1. Hf3Ni2Si3 (Cmcm): DFT-PBE mean atomic volume 15.3 Å³/atom [expt.: volume = 15.35 Å³/atom (diffraction)]
2. Mn2PdSSe2 (P3m1), fixed Mn2NiSSe2 cell: DFT-PBEsol net spin moment 1.29 Bohr magnetons per atom
3. VSe2 (P-3m1): PBE+D3(BJ) mean atomic volume 18.8 Å³/atom
4. GeCd3Zn2O6 (P3m1): DFT-PBE formation energy -1.09 eV per atom